First-principles data

rev-vdW-DF2 run on monoclinic Mo3WO12 (Pm, monoclinic) finished: min. Mo–1NN distance = 1.680 angstrom, maximum first-shell bond length around molybdenum = 2.130 angstrom
PBEsol run on cubic AlPdLi2 (F-43m, cubic) finished: V/N = 13.7 Å^3/atom [lab value: volume = 13.72 Å³/atom (diffraction)]
PBE run on trigonal AlInBN3 (P3m1, trigonal) finished: calculated direct band gap = 0.862 eV
HSE06 run on TiHfS6, sheet, under an in-plane biaxial strain of +1% finished: calculated E_gap = 1.54 eV
PBEsol run on hexagonal WSiC2 (P63mc, hexagonal), -2% (11-20) biaxial strain finished: N(E) within ~0.2 eV of EF = 0.449 states/eV per atom, strain energy = 13.92 meV/atom, average in-plane normal stress (+ tensile, − compressive) = -9.684 GPa
LDA run on orthorhombic Ge5Si (Imm2, orthorhombic) finished: wavenumber of the lowest-lying optical phonon at the Brillouin zone centre (negative if imaginary) = 82.32 cm-1
MACE-MPA-0 (machine-learned potential) run on hexagonal In2Cu3Au (P-6m2, hexagonal) finished: E_form = 0.08 eV atom⁻¹
LAK run on trigonal AlTiNbC (P3m1, trigonal) finished: N(E) within ~0.4 eV of EF = 0.330 states/eV per atom
MACE-MPA-0 (machine-learned potential) run on tetragonal NbVO4 (I-4m2, tetragonal), -0.5% (100) biaxial strain finished: V/N = 12.8 Å^3/atom
PBE+D3(BJ) run on trigonal ReW2NbSe8 (P3m1, trigonal) finished: magnetic moment = 0.04 Bohr magnetons per atom
PBE+D3(BJ) run on NbPtS4 (C2/m) finished: V/N = 18.8 Å^3/atom
BLYP run on monoclinic SnSi5C6 (Pm, monoclinic) (remark: doubtful: it includes the strain energy of another functional's geometry) finished: E_form = -0.02 eV atom⁻¹
PBE run on A7 elemental antimony finished: mass density = 6.364 g/cm3, mean nearest-neighbour (NN) spacing = 2.954 angstrom, unit cell dimension a = 4.379 angstrom, lattice constant c = 11.48 angstrom, mean distance d_avg of the 3 nearest atoms from the Sb site = 2.954 angstrom [lab value: density = 6.69 g/cm³ (hexagonal, 293 K), a = 4.308 Å (rhombohedral, hexagonal axes)]
PBE0 run on trigonal Bi2Mg2Ba (P-3m1, trigonal), (0001) in-plane biaxial strain of +3%, no out-of-plane cell relaxation finished: calculated E_gap = 1.38 eV
PBE+D3(BJ) run on hexagonal SnNbS4 (P-6m2, hexagonal) finished: V/N = 20.0 Å^3/atom
PBE run on hexagonal ReTaSe4 (P-6m2, hexagonal), in the unit cell of TiReSe4 finished: N(E) within ~0.2 eV of EF = 0.737 states/eV per atom
GFN1-xTB (tight binding) run on W2Mo2S7Se (Pm) (remark: doubtful: it relaxed to a cell whose proportions differ from the given one's by over 8%) finished: V/N = 17.5 Å^3/atom
r2SCAN run on monoclinic AlGa2InO6 (Cm, monoclinic) finished: harmonic mean of the directional hole effective masses = 5.657 m0
PBE run on orthorhombic MoZrHf2O8 (Pmm2, orthorhombic) finished: E_form = -2.94 eV atom⁻¹
MACE-MPA-0 (machine-learned potential) run on orthorhombic NiPtSi2 (Pmn21, orthorhombic), uniaxially strained by -0.75% along [010] finished: strain energy = 0.389 meV/atom, tension-positive uniaxial stress = -1.230 GPa
PBEsol run on tetragonal strontium lanthanum gallate (I4mm, tetragonal), uniaxially strained by -1% along [110] finished: strain averaged over the two transverse directions = 0.278 %
PBE run on hexagonal ZrHfCN (P-6m2, hexagonal), -2% (0001) biaxial strain finished: V/N = 12.0 Å^3/atom
PBE run on tetragonal Al2NiRh (P4/mmm, tetragonal), uniaxially strained by +2.4% along [001] finished: strain averaged over the two transverse directions = -0.901 %
PBE run on orthorhombic MoTiV2O8 (Cmmm, orthorhombic) finished: V/N = 10.6 Å^3/atom